Computed values

[r2SCAN meta-GGA] orthorhombic ordered SrMg0.5Zn0.5Pd (space group #72): shear modulus = 18.8 GPa, Young's modulus = 48.8 GPa, Poisson's ratio ν = 0.30, ρ = 5.40 g/cm3, bulk modulus (K) = 40.3 GPa, universal elastic anisotropy index = 1.2
[r2SCAN+rVV10] triclinic C22H20N6O10Zn (space group #2): number of 3d electrons per zinc atom in filled states = 10, DOS-weighted average of E − E_VBM over occupied Zn 3d states = -4.42 eV, number of 2p electrons per carbon atom in filled states = 2.6, DOS-weighted average of E − E_VBM over occupied C 2p states = -5.41 eV, number of 2p electrons per oxygen atom in filled states = 4.8, DOS-weighted average of E − E_VBM over occupied O 2p states = -4.01 eV
[r2SCAN meta-GGA] tetragonal Na3VS4 (space group #114): mean Bader charge on sodium atoms = 0.87 e, mean Bader charge on vanadium atoms = 1.62 e, mean Bader charge on sulfur atoms = -1.06 e
[r2SCAN meta-GGA] NbCo8 (space group I4/mmm): free-carrier plasma energy without interband screening = 3.94 eV, lowest unscreened intraband plasma energy over electric-field directions = 3.55 eV, lowest plasmon energy = 12.50 eV, opaque-surface solar absorptance α_sol = 36 %, daylight transmittance of a 10 nm film = 15 %, spectral width of the hyperbolic regime = 0.00 eV
[r2SCAN meta-GGA] orthorhombic Ba4Ti2IrO10 (space group #64): hole eff. mass (c direction) = 25 m₀
[r2SCAN+rVV10] La4As2Cl3 (space group P-3m1): number of 5d electrons per lanthanum atom in filled states = 2.0, barycentre of the filled part of the La 5d band referenced to the Fermi energy = -3.05 eV, number of 4f electrons per lanthanum atom in filled states = 0.2, barycentre of the filled part of the La 4f band referenced to the Fermi energy = -2.37 eV, number of 4s electrons per arsenic atom in filled states = 1.4, barycentre of the filled part of the As 4s band referenced to the Fermi energy = -10.75 eV
[r2SCAN+rVV10] C4H12CuN10O8 (space group P21/c): nearest-neighbour N–H distance = 1.01 Å, nearest-neighbour O–N distance = 1.24 Å, nearest-neighbour C–N distance = 1.30 Å, nearest-neighbour Cu–N distance = 1.99 Å
[r2SCAN+rVV10] trigonal EuMg2Sb2 (space group #164): V/N = 29.1 Å3/atom; vs lab value: volume = 29.49 Å³/atom (diffraction)
[r2SCAN meta-GGA] orthorhombic SrMgGaAl2 (space group #44): real part of the dielectric function at 633 nm = 2.1, imaginary part of the dielectric function at 633 nm = 29
[r2SCAN meta-GGA] triclinic Th3PuN6 (space group #2): V/N = 17.1 Å3/atom
[HSE06 hybrid DFT] Tl3IrF7 (space group Cm): largest absolute integrated magnetization in any Ir atomic sphere = 0.53 Bohr magnetons
[r2SCAN+rVV10] Cs2Ag2TiSe4 (space group C222): electron effective mass = 0.90 m₀